At the PET-MAD-S 1.6+D3(BJ) (machine-learned potential) level, Na6SbBi (P-6m2) shows an average volume per atom of 28.9 Å³/atom. According to PBE+D3(BJ), a (100)-oriented surface of MgSiO$_3$ (C2/m) (18.5 Å thick film) (remark: doubtful: it includes the strain energy of another functional's geometry) has a surface energy per unit area of 0.47 J/m². At the revPBE+D3(BJ) level, a neutral cesium vacancy defect (VCs) in Cs$_2$Rb (Fmmm) (in the rubidium-rich limit, using a cell of 27 atoms) (remark: doubtful: it includes the strain energy of another functional's geometry) shows a formation enthalpy of 0.35 eV. At the PBE+D3(BJ) level, arsenic-site silicon (SiAs) in ordered In$_{0.5}$Al$_{0.5}$As$_{0.5}$Sb$_{0.5}$ (R3m) (25% Si substitution) shows a density of electronic states g(E) within roughly 0.4 eV on either side of the Fermi level of 0.475 states/eV per atom. When undoped PbSb2O6 (P-31m) is measured, the band gap is 3.54 eV (powder, UV-vis diffuse reflectance). According to DFT (PBE), a neutral Pb interstitial in PbSb2O6 (P-31m) (27-atom cell) has a calculated largest energy gap near the Fermi level of 1.226 eV and a calculated energy separation between the highest filled and lowest empty states of 1.226 eV. In the lab, Tl3SbS4 (P1) shows a volume of 27.74 Å³/atom (diffraction). According to DFT (PBE), Tl$_3$SbS$_4$ (I-43m) has an average volume per atom of 30.7 Å³/atom. At the GLLB-SC level, a (110)-oriented surface of TiRuTe (F-43m) (4.3 Å thick film) shows a calculated bandgap of 0.51 eV. At the DFT (LDA) level, chlorine-site iodine (ICl) (site 2 of 3) in Na$_4$AgCl$_5$ (Immm) (1-in-15 replacement) (remark: doubtful: it includes the strain energy of another functional's geometry) shows a substitutional energy of 0.92 eV. At the DFT (r2SCAN) level, nitrogen-site carbon (CN) (site 1 of 8) in ordered Sn$_{1.5}$Ge$_{1.5}$N$_4$ (Pm) (12.5% C substitution) shows a calculated energy separation between the highest filled and lowest empty states of 0.000 eV. According to WC, a (11-20)-oriented surface of GaBAsSb (R3m) (7.7 Å thick film) has a calculated bandgap of 0.56 eV. At the DFT (PBEsol) level, a (110)-oriented surface of ordered Sc$_{0.8}$Al$_{0.2}$N (I4/mmm) (6.6 Å thick film) shows an ionization potential (IP) of 3.59 eV. According to DFT (r2SCAN), a (100)-oriented surface of MgZn$_2$Te$_3$ (Imm2) (6.5 Å thick film) has a surface energy per unit area of 0.35 J/m². At the PW91 level, a neutral Sr-on-Ca antisite in Sr2CaF6 (P-3m1) (36-atom cell, from the pure elements) (remark: doubtful: it includes the strain energy of another functional's geometry) shows a formation enthalpy of 0.30 eV. According to DFT (PBEsol), a neutral hafnium vacancy defect (VHf) in ordered Hf$_{0.5}$Zr$_{0.5}$O$_2$ (P2$_1$/m) (24-atom supercell) has an average outward relaxation of the first-neighbor shell around the defect of 0.256 Å and a largest displacement magnitude among host-lattice atoms of 0.444 Å. At the DFT (r2SCAN) level, ZrSc5VTe2 (Amm2) shows a ΔH$_f$ of -0.63 eV atom⁻¹. According to DFT (LDA), a two-dimensional (2D) nanosheet of tetragonal SnO (1L) has an energy of cleavage of 0.50 J/m². According to MS2, vanadium-site tungsten ($\mathrm{W_{V}}$) in VTaC$_2$ (P4/mmm) (25% W substitution) has a density of electronic states g(E) within roughly 0.4 eV on either side of the Fermi level of 0.470 states/eV per atom. According to HSE06@PBE, a (001)-oriented surface of ordered Mg$_{0.8}$Zn$_{0.2}$O (Immm) (22.6 Å thick film) has an electron affinity χ of 2.53 eV. As measured, bulk CoTiO3 (R-3) has a band gap of 2.36 eV (powder, UV-vis absorption). According to DFT (PBE), a (0001)-oriented surface of CoTiO$_3$ (R-3) (4.7 Å thick film) has a calculated bandgap of 0.00 eV. At the DFT (PBEsol) level, InPbTe$_2$ (P4/mmm) shows an average volume per atom of 31.3 Å³/atom. At the DFT (LDA) level, a (11-20)-oriented surface of AgCrSeTe (R3m) (3.8 Å thick film) shows a surface energy per unit area of 0.49 J/m². According to PET-MAD-S 1.6 (machine-learned potential), a (110)-oriented surface of MgCuSn (F-43m) (6.5 Å thick film) has a surface energy per unit area of 1.08 J/m². According to DFT (r2SCAN), selenium-site bromine (BrSe) (site 2 of 3) in ordered Mg$_{0.5}$Hg$_{0.5}$Te$_{0.25}$Se$_{0.75}$ (R3m) (1-in-12 replacement) (remark: doubtful: it includes the strain energy of another functional's geometry) has a substitutional energy of -0.04 eV. At the DFT (PBEsol) level, silicon-site germanium (GeSi) (site 4 of 4) in ordered W$_{0.75}$Mo$_{0.25}$Si$_2$ (P2/m) (1-in-16 replacement) (remark: doubtful: it includes the strain energy of another functional's geometry) shows a substitutional energy of 0.76 eV. At the DFT (PBEsol) level, a neutral phosphorus-on-aluminum antisite defect (PAl) in ordered In$_{0.5}$Al$_{0.5}$P$_{0.5}$Sb$_{0.5}$ (P3m1) (supercell size: 36 atoms, reference: pure elements) (remark: doubtful) shows a formation enthalpy of 1.74 eV. According to DFT (LDA), a (101)-oriented surface of HfWO$_4$ (P4/mmm) (8.6 Å thick film) has a density of electronic states g(E) within roughly 0.2 eV on either side of the Fermi level of 0.541 states/eV per atom. At the PW91 level, a (010)-oriented surface of CoPtSi$_2$ (Pmc2$_1$) (11.8 Å thick film) shows a density of electronic states g(E) within roughly 0.2 eV on either side of the Fermi level of 0.310 states/eV per atom. According to vdW-DF-cx, Co3NiH4 (Pm-3m) (remark: doubtful: it includes the strain energy of another functional's geometry) has a mixing energy relative to NiH and CoH in the Fm-3m structure of 32.18 meV/atom. At the hybrid DFT (HSE06) level, a neutral carbon-on-silicon antisite defect (CSi) in C$_3$Si (P-4m2) (biaxial ε$_∥$ = +1% on (001), 32 atoms/cell) shows a calculated largest energy gap near the Fermi level of 2.603 eV and a calculated energy separation between the highest filled and lowest empty states of 2.603 eV. According to MEAM (force field), Co$_3$Ni$_2$ (C2/m) has a lowest zone-center optical phonon frequency (negative if imaginary) of 201.1 cm-1. According to PBE+D3(BJ), a (100)-oriented surface of BAl$_2$As$_2$Sb (Imm2) (7.8 Å thick film) has an ionization potential (IP) of 5.21 eV. According to DFT (PBE), a neutral indium interstitial ($\mathrm{In_{i}}$) in ordered InP$_{0.4}$As$_{0.6}$ (Imm2) (supercell size: 30 atoms, reference: pure elements) (remark: doubtful) has a formation enthalpy of 2.56 eV.